DFT results

r2SCAN meta-GGA gives CuSbTe in Pnma, No. 62 an average volume per atom of 28.5 Å³/atom.
BEEF-vdW gives Cu$_{2}$CdSnSe$_{3}$Te in Cm, No. 8 (-0.5% (010) biaxial strain) an average volume per atom of 27.4 Å³/atom.
GAM predicts that La$_{2}$AsSb in R$\bar{3}$m, No. 166 has an average volume per atom of 33.8 Å³/atom.
r2SCAN+rVV10 gives beta-plumbic oxide (-1.5% uniaxial deformation along [100]) (remark: doubtful: the cells may differ in a second way, such as a distortion that only some of them made, so their differences needn't come from the stated change) an average volume per atom of 14.1 Å³/atom. When unstrained PbO2 (P42/mnm) is measured, the volume is 13.88 Å³/atom (diffraction).
PET-MAD-S 1.6 (machine-learned potential) predicts that FrNa$_{2}$AsS$_{4}$ in I$\bar{4}$2m, No. 121 has an average volume per atom of 29.5 Å³/atom.
r2SCAN+D3(BJ) gives HfZrTiSe$_{5}$S in Cm, No. 8 an average volume per atom of 23.9 Å³/atom.
r2SCAN+rVV10 predicts that YCoSi in P4/nmm, No. 129 has an average volume per atom of 17.2 Å³/atom.
HSE12 predicts that MgTaZn2 in Fm-3m has an average volume per atom of 16.4 Å³/atom.